Crystal, Space group, Case, Functional, Remark, Result, measured
Ba2YTaF12, C222, uniaxial strain ε = -1% along [010], HSE06@PBE, -, calculated electronic band gap 7.4 eV, -
ZrNF, F-43m, -, r2SCAN meta-GGA, -, Poisson's ratio (Hill) 0.343; longitudinal sound velocity v_l (polycrystalline) 7.332 km/s; transverse sound velocity v_t of the polycrystalline aggregate 3.582 km/s; Θ_D (elastic) 529.4 K, -
IrMnS4, P21/c, -, PW91, doubtful, average DOS within approximately ±0.4 eV of the Fermi level 0.155 states/eV per atom, -
CdPbO2, P4mm, -, rev-vdW-DF2, -, calculated density 8.184 g/cm^3; average nearest-neighbor distance ⟨d_NN⟩ 2.266 Å; unit-cell parameter a 4.263 Å; average of the 4 shortest interatomic distances from the Cd site 2.219 Å, -
TiMoAlC, P-3m1, -, PET-OMat-S (machine-learned potential), -, frequency of the lowest Γ-point optical mode (negative values denote imaginary frequencies) 88.65 cm^-1, -
ScInGa2Al2N6, Cm, +1% biaxial strain in the (100) plane, HSEsol, -, "calculated direct gap E_g,dir 3.172 eV", -
Cu6InBi, Pmm2, +1.2% (001) biaxial strain, DFT (PBE), -, average DOS within approximately ±0.2 eV of the Fermi level 0.299 states/eV per atom; E_strain 1.354 meV atom⁻¹; average in-plane stress (tensile positive) 1.272 GPa, -
ordered HgS0.25Se0.25Te0.5, P3m1, uniaxial strain ε = +0.8% along [0001], DFT (PBE), -, cell volume per atom 33 A^3/atom, -
3C-SiC, F-43m, -, DFT (PBEsol), -, total energy with respect to the C2 structure -665.0 meV atom⁻¹, -
Mn2CoO3, Immm, -, MACE-MPA-0 (machine-learned potential), -, cell volume per atom 11 A^3/atom, -
InVSe4, P3m1, without spin polarization, PBE+D3(BJ), -, unit-cell parameter a 3.528 Å; cell parameter along the c axis 23.49 Å; calculated density 6.315 g/cm^3; average nearest-neighbor distance ⟨d_NN⟩ 2.621 Å, -
2H delafossite AgAlO2, -, -, DFT (PBEsol), -, frequency of the lowest Γ-point optical mode (negative values denote imaginary frequencies) 48.65 cm^-1; mean high-frequency relative permittivity 5.951; orientationally averaged refractive index in the long-wavelength limit 2.439; optical birefringence (extraordinary minus ordinary) -0.172, -
ordered Ba0.5Sr0.5TiO3, Fm-3m, +3% (111) biaxial strain, WC, -, "calculated direct gap E_g,dir 1.482 eV", "Ba0.5Sr0.5TiO3 (alloy, Pm-3m): smallest direct gap = 3.96 eV (film, optical transmittance)"
AgAl, R-3m, uniaxial strain ε = -1% along [1-100], EAM (force field), -, cell volume per atom 17 A^3/atom, -
hcp Y, -, uniaxial strain ε = +0.75% along [11-20], r2SCAN meta-GGA, -, cell volume per atom 34 A^3/atom, unstrained Y (P63/mmc): volume = 33.79 Å³/atom (diffraction)
LiInF2, P4/mmm, -, SevenNet-0 (machine-learned potential), -, frequency of the lowest Γ-point optical mode (negative values denote imaginary frequencies) -294.4 cm^-1, -
ordered ZnS0.75Se0.25, P3m1, uniaxial strain ε = -1% along [11-20], DFT (PBEsol), -, cell volume per atom 20 A^3/atom, -
Eu2Au2Cd, P4/mbm, -, PBE+U, -, unit-cell parameter a 8.093 Å; cell parameter along the c axis 4.256 Å, -
CdZnSSe, Pmm2, +1.5% biaxial strain in the (100) plane, HSE06@PBE, -, "calculated direct gap E_g,dir 1.758 eV", "Cd0.5Zn0.5S0.5Se0.5 (wurtzite, P63mc): band gap = 2.43 eV (film, 300 K, optical transmission)"
SrMg2N2, P4mm, -, AM05, -, "calculated direct gap E_g,dir 1.387 eV", -
ordered TaVSe1.5S0.5Te2, -, "2D sheet, in the Ta2Nb2Se3STe4 lattice", DFT (PBE), -, work function Φ 5.1 eV, -
Ag5HgSbO6, P-31c, -3.6% (11-20) biaxial strain, r2SCAN meta-GGA, -, cell volume per atom 14 A^3/atom, -
FeCoSi4, R-3m, uniaxial strain ε = +2.4% along [1-100], DFT (PBEsol), -, cell volume per atom 13 A^3/atom, -
PbVO3, P4mm, -, r2SCAN meta-GGA, -, magnetic moment per atom 0.0 Bohr magnetons per atom, -
MnFe2Si, Fm-3m, uniaxial strain ε = -2.4% along [111], MACE-MPA-0 (machine-learned potential), -, E_strain 7.548 meV atom⁻¹; uniaxial stress (tension positive) -9.557 GPa, -
Sr2HfRuO6, I4/m, -, DFT-LDA, doubtful: it includes the strain energy of another functional's geometry, enthalpy of formation -3.1 eV/atom, -
YAlO3, Cc, -, MACE-MPA-0 (machine-learned potential), -, G_H 40.32 GPa; Hill-averaged Young's modulus 101.5 GPa, -
NaYBi6, P4/mmm, -, DFT-LDA, -, average DOS within approximately ±0.2 eV of the Fermi level 0.484 states/eV per atom, -
ordered Ta0.75Nb0.25P, Pmm2, -, SCAN, -, calculated electronic band gap 0.0 eV, -
Cu2WS2Se2, Fmm2, at 4 GPa, PBE+D3(BJ), -, cell volume per atom 20 A^3/atom, -
ordered Hf0.5Zr0.5Se2, Pc, +1% (010) biaxial strain, DFT (PBE), -, largest Zr–ligand distance in the first coordination shell 2.874 Å; out-of-plane strain ε_⊥ for the (010) orientation -0.643 %, -
W2MoO9, Cmmm, -0.5% (001) biaxial strain, DFT (PBE), -, largest Mo–ligand distance in the first coordination shell 1.916 Å; out-of-plane strain ε_⊥ for the (001) orientation 0.059 %, -